Within SevenNet-l3i5 (machine-learned potential), SnPtO₄ (Cmmm, No. 65) is found to have a V/N of 12.0 Å^3/atom.

In experiments on Ca2NiN2 (I4/mmm), the volume is 15.56 Å³/atom (297 K, diffraction). Within PET-OMAD-S (machine-learned potential), Ca2NiN2 (C2/m) is found to have a V/N of 14.7 Å^3/atom.

orthorhombic barium disilicide (Pnma, No. 62) (biaxially strained by +3.6% in the (100) plane, cell otherwise fixed) was studied in DFT (PBEsol), where its electron effective mass equals 0.37 m₀.

Within DFT (r2SCAN), FePbTeO₆ (P312, No. 149) is found to have a V/N of 13.4 Å^3/atom.

Within DFT (PBEsol), Mn₅Fe₄Pd (P4/mmm, No. 123) is found to have a V/N of 11.4 Å^3/atom.

Within DFT (PBEsol), CdHgSSe (Pmm2, No. 25) is found to have a V/N of 26.9 Å^3/atom.

Within DFT (PBEsol), Co9AgCu2 (P-1) (-1% biaxial strain in the (001) plane) is found to have a magnetic moment per atom of 1.24 μ_B/atom.

Within PBEsol+DMFT, Pd₃O₈ (R-3, No. 148) is found to have a maximum long-time d-shell magnetic moment in the paramagnetic phase of 0.315 μB, a max. d-shell μ_inst of 1.177 μB and a mass enhancement m*/m of 1.656.